Calculated properties

At the MS2 level, RuIr3 (Pm-3m) (constrained to the FeIr3 lattice) shows a density of states within about 0.2 eV of the Fermi level of 0.864 states/eV per atom. According to DFT-PBEsol, Zn3Al2S5Se (R3) has an onset of strong absorption (10 per μm) of 3.497 eV, a reflectance at 589 nm of 21.27 %, a refractive index at 589 nm of 2.712, an extinction coefficient at 589 nm of 0.000, a refractive index at 193 nm of 2.443 and an extinction coefficient at 193 nm of 2.112. At the DFT (LDA) level, ordered Mg0.5Zn0.5Te (P3m1) shows an energy of formation of -0.52 eV/atom. According to TM, V3Ta2Al (P4/mmm) (on the lattice of V3W2Al) has a density of states within about 0.2 eV of the Fermi level of 0.946 states/eV per atom. According to r2SCAN+rVV10, Cu4AgGa (Cmmm) has a theoretical band gap of 0.00 eV. At the DFT-PBEsol level, Ca3Bi3As2PS3 (Cm) shows a volume of 24.7 Å³/atom. According to r2SCAN+D3(BJ), C54H58Ge2 (P-1) has a theoretical band gap of 0.80 eV. At the DFT-r2SCAN level, Ba2SnO2Te2 (P2_1/m) (remark: doubtful) shows a hole mass (harmonic mean over directions) of 1.492 m_e. At the SCAN+rVV10 level, NbPt2Al5 (I4/mmm) shows a volume of 15.0 Å³/atom. At the revTPSS level, Sr2CaGa2As4 (C2/m) (-3.6% biaxial strain parallel to (001)) shows a density of states within about 0.2 eV of the Fermi level of 0.038 states/eV per atom. According to optB86b-vdW, Hf2ZrVN4 (Pmmm) (on the lattice of Hf2ZrTiN4) has a density of states within about 0.2 eV of the Fermi level of 0.522 states/eV per atom and a largest spin moment on one atom of 0.000 μB. At the r2SCAN+rVV10 level, CrZn12 (Im-3) (remark: not the ground state) shows a net moment of 0.26 μB/atom. According to SCAN, Cs2GeClBr3 (Immm) (-3% biaxial strain parallel to (001)) has a mean electron mass of 0.16 m_e. According to PBEsol+DMFT, Ti2HfVN4 (R3m) (-3% biaxial strain parallel to (0001)) has a largest lasting moment of a d shell in the paramagnet of 1.088 μB, a largest instantaneous moment of a d shell of 2.058 μB and a mass enhancement of the quasiparticles of 1.871. According to DFT-PBEsol, Zn2PbAs3 (Cm) (remark: doubtful: it relaxed to a cell whose proportions differ from the given one's by over 8%) has a density of states within about 0.2 eV of the Fermi level of 0.388 states/eV per atom. At the DFT-PBEsol level, paramelaconite (Cu4O3) (-1.6% biaxial strain parallel to (110)) shows a net moment of 0.13 μB/atom. According to DFT-PBEsol, Zn2InAs2 (I4/mmm) (remark: without LO-TO splitting) has a top optical phonon of 194 cm-1. At the DFT-r2SCAN level, Nb8Co4SnSb3 (Cm) shows a shortest distance from Sb to its first shell of neighbours of 2.581 Å and a longest distance from Sb to its first shell of neighbours of 2.925 Å. At the LDA (VWN) level, Fe5Sn (P4/mmm) shows a theoretical band gap of 0.00 eV. According to DFT-r2SCAN, La6MoO12 (R-3) (remark: doubtful) has a hole mass (harmonic mean over directions) of 2.806 m_e. At the BEEF-vdW level, Co5Cu7 (Cmmm) shows a density of states within about 0.4 eV of the Fermi level of 0.860 states/eV per atom, a spin polarisation near the Fermi level of -62.22 % and a largest spin moment on one atom of 1.613 μB. In the lab, unstrained KSnAs (P63mc) shows a band gap of 0.65 eV (powder, diffuse reflectance). At the GW (G0W0@PBE) level, KSnAs (P6_3mc) (constrained to the KSnSb lattice) shows a theoretical band gap of 0.39 eV. At the PET-OMat-S (machine-learned potential) level, Cr5Co (Cmmm) shows a bulk modulus of 194 GPa. According to MACE-MPA-0+D3(BJ) (machine-learned potential), ZrPtS4 (P2/m) (-1% biaxial strain parallel to (100)) has a volume of 20.0 Å³/atom. According to DFT-PBEsol, BaNi2Si (P6_3/mmc) (remark: without LO-TO splitting) has a top optical phonon of 365 cm-1. At the HISS level, Sn5C4O (R-3m) shows a density of states within about 0.2 eV of the Fermi level of 0.157 states/eV per atom. According to HISS, Mn2Ir2Co2GaSi (P-4m2) (-0.75% biaxial strain in the (001) plane) has a net moment of 1.29 μB/atom. At the DFT (LDA) level, Ca2MnSe3 (Cmcm) (spins alternating (001) planes) shows a largest spin moment on one atom of 3.970 μB. At the DFT-PBEsol level, MoPtAu (Cmmm) shows a density of states within about 0.2 eV of the Fermi level of 0.711 states/eV per atom, a shear modulus (Hill average) of 87.53 GPa, a Young's modulus (Hill average) of 234.3 GPa, a Poisson's ratio (Hill average) of 0.338, a longitudinal speed of sound in a polycrystal of 4.548 km/s and a transverse speed of sound in a polycrystal of 2.248 km/s. At the rMS-RPBEl level, Pb2AlTaO6 (P4/mmm) (remark: doubtful) shows a mean electron mass of 0.43 m_e. In the lab, unstrained Cu3Se2 (P-421m) shows a volume of 17.54 Å³/atom (diffraction). At the DFT-PBEsol level, Cu3Se2 (R32) (+2.4% biaxial strain parallel to (0001)) shows a volume of 16.5 Å³/atom. At the DFT-PBEsol level, Sr2ZnPAs (Cmc2_1) shows an elastic Debye temperature of 291.0 K.